Simulation summary

With r2SCAN+rVV10, we obtain for Mg2Al2Te2Se3 (P-3m1) a shear modulus of 20 GPa and an E of 50 GPa. Calculations on hafnium oxysulfide (P4/nmm) with r²SCAN yield a shear modulus of 98 GPa and an E of 251 GPa. With r2SCAN+rVV10, we obtain for FeSb8(BF4)7F36 (Cm) a shear modulus of 9 GPa and an E of 22 GPa. Calculations on the copper palladium molybdenum telluride Cu2PdMoTe4 (P-42m) with r²SCAN yield a shear modulus of 22 GPa and an E of 56 GPa. Calculations on delafossite CuCoO2 (R-3m) with r2SCAN+U yield a shear modulus of 74 GPa and an E of 199 GPa. With r²SCAN, we obtain for Ag4Cd2Al3 (Amm2) a shear modulus of 26 GPa and an E of 72 GPa. Calculations on Fe9Si12B3O40NH8 (P1) with r2SCAN+U+rVV10 yield a shear modulus of 17 GPa and an E of 45 GPa. With r²SCAN, we obtain for the lanthanum hafnium oxide La2HfO5 (Pnma) a shear modulus of 55 GPa and an E of 143 GPa. With r2SCAN+rVV10, we obtain for Pt3Te5Se (P31m) a shear modulus of 35 GPa and an E of 87 GPa. Calculations on the indium tantalum sulfide InTa3S6 (R32) with r2SCAN+rVV10 yield a shear modulus of 31 GPa and an E of 73 GPa. With r²SCAN, we obtain for the barium ruthenium oxide Ba3Ru8O24 (P2/m) a shear modulus of 28 GPa and an E of 76 GPa. Calculations on TmRhGe (Pnma) with r²SCAN yield a shear modulus of 63 GPa and an E of 164 GPa. Calculations on the cesium barium tantalum oxide Cs3Ba2TaO6 (C2/m) with r2SCAN+rVV10 yield a shear modulus of 31 GPa and an E of 81 GPa. With r²SCAN, we obtain for HfNi7 (Fm-3m) a shear modulus of 87 GPa and an E of 227 GPa. With r²SCAN, we obtain for K8Zn11GeS16 (C2) a shear modulus of 12 GPa and an E of 31 GPa. Calculations on cadmium sulfide (R-3) with r2SCAN+rVV10 yield a shear modulus of 11 GPa and an E of 31 GPa. In the lab, CdS (hexagonal, P63mc) shows a shear modulus of 15 GPa (polycrystal, 293 K) and a Young's modulus of 42 GPa (polycrystal, 293 K). With r²SCAN, we obtain for Hf6Ge7Se7 (I4/mmm) a shear modulus of 61 GPa and an E of 152 GPa. With r²SCAN, we obtain for PbHf7O15 (P21) a shear modulus of 82 GPa and an E of 211 GPa. With r²SCAN, we obtain for BST50 (Fm-3m) a shear modulus of 121 GPa and an E of 297 GPa. With r²SCAN, we obtain for anhydrous carnotite (KUVO6) a shear modulus of 19 GPa and an E of 49 GPa. Calculations on the iron molybdenum nitride FeMoN2 (P63mc) with r²SCAN yield a shear modulus of 114 GPa and an E of 302 GPa. With r²SCAN, we obtain for Ti2CN (P63/mmc) a shear modulus of 188 GPa and an E of 458 GPa. When Ti2CN (alloy, Fm-3m) is measured, the Young's modulus is 430 GPa (sound velocity). With r²SCAN, we obtain for the titanium vanadium tin carbide Ti7V2Sn2C8 (P-3m1) a shear modulus of 144 GPa and an E of 345 GPa. With r²SCAN, we obtain for delta′-LiAl3 (Pm-3m) a shear modulus of 50 GPa and an E of 120 GPa.